Computed values

- Ru₄Ag₂CuNi₅ intermetallic (Cm): GGA-PBEsol volume per atom 12.7 A^3/atom
- InGaAl₂O₆ (indium gallium aluminum oxide) (C2/c): GGA-PBEsol volume per atom 11.6 A^3/atom
- AlIn₂GaSe₂S₂ (Cm): HSE06+D3 (remark: doubtful: it relaxed to a cell whose proportions differ from the given one's by over 8%) volume per atom 25.8 A^3/atom
- Mn₂Fe₃ intermetallic (C2/m): MEAM (force field) volume per atom 11.9 A^3/atom
- La₂Y₂SnGeO (Cmcm): SevenNet-0 (machine-learned potential) volume per atom 26.0 A^3/atom
- Mo4Co3 (P6/mmm): SOGGA volume per atom 12.8 A^3/atom
- Ga4TeSe2S (Pm): PET-OMAD-S+D3(BJ) (machine-learned potential) volume per atom 23.7 A^3/atom
- Sr₂FeNbO₆ (strontium iron niobium oxide) (P2₁/c): GGA-PBEsol (remark: not the ground state) volume per atom 12.3 A^3/atom
- NbWV₂S₅Te₃ (Pm): r2SCAN+D3(BJ) volume per atom 21.5 A^3/atom
- Ba2Cu2Cr2TeS5 (Pm): SevenNet-0 (machine-learned potential) volume per atom 22.4 A^3/atom
- CdSnCl₆ (cadmium tin chloride) (R3̄): MACE-MPA-0 (machine-learned potential) volume per atom 27.1 A^3/atom
- SrBiO₃ (strontium bismuth oxide) (C2/m): PET-OMat-S (machine-learned potential) volume per atom 16.2 A^3/atom; vs measured: SrBiO3 (P21/c): volume = 15.38 Å³/atom (diffraction)
- MoRu₂ intermetallic (P6₃/mmc): LDA volume per atom 13.7 A^3/atom
- Ga₂Al₆N₄Sb₃As (Cm): GGA-PBEsol volume per atom 18.1 A^3/atom
- As₂Se₃ (C2/m): r2SCAN+D3(BJ) volume per atom 24.0 A^3/atom; vs measured: volume = 23.13 Å³/atom (diffraction)
- PbTe (P63/mmc): r²SCAN volume per atom 35.4 A^3/atom; vs measured: PbTe (Fm-3m): volume = 29.18 Å³/atom (diffraction)
- SrPt₄P₆ (strontium platinum phosphide) (C2/c): GGA-PBEsol volume per atom 17.1 A^3/atom
- MgTl₂SiSe₄ (I4̄2m): r²SCAN volume per atom 27.0 A^3/atom
- CsCd₂BO₃Cl₂ (R32): PBEsol+D3 volume per atom 25.3 A^3/atom
- ordered Zr₀.₅Ti₀.₅N (C2/m): PET-OMAD-S (machine-learned potential) volume per atom 10.6 A^3/atom
- AuIn intermetallic (Cmcm): r²SCAN volume per atom 21.1 A^3/atom
- CuAg₃Ge₂S₆ (P1): PET-OMAD-S (machine-learned potential) volume per atom 20.5 A^3/atom
- ordered Zr₀.₇₅Ti₀.₂₅Te₂ (R3̄m): rVV10 volume per atom 31.5 A^3/atom
- HfCdGa2 (C2/m): r²SCAN volume per atom 17.9 A^3/atom
- LaYFe2CGe2 (Cm): r²SCAN volume per atom 17.2 A^3/atom
- SrWO₄ (strontium tungsten oxide) (I4₁/amd): MACE-MPA-0 (machine-learned potential) volume per atom 17.7 A^3/atom
- ScAgTe₂ (scandium silver telluride) (P2/m): GGA-PBEsol volume per atom 27.7 A^3/atom
- ordered Hf₀.₈₇₅Zr₀.₁₂₅Si (Cm): PET-MAD-S 1.6 (machine-learned potential) volume per atom 17.0 A^3/atom
- ordered Ta₂Se₁.₅S₁.₅ (Pm): GGA-PBEsol volume per atom 18.3 A^3/atom
- TiAgIn intermetallic (P6₃/mmc): r2SCAN+D3(BJ) volume per atom 18.2 A^3/atom
- RbCdSbBr2Cl4 (C2): GGA-PBEsol volume per atom 33.7 A^3/atom
- Cu₂AgZn₄ intermetallic (C2/m): r²SCAN volume per atom 13.9 A^3/atom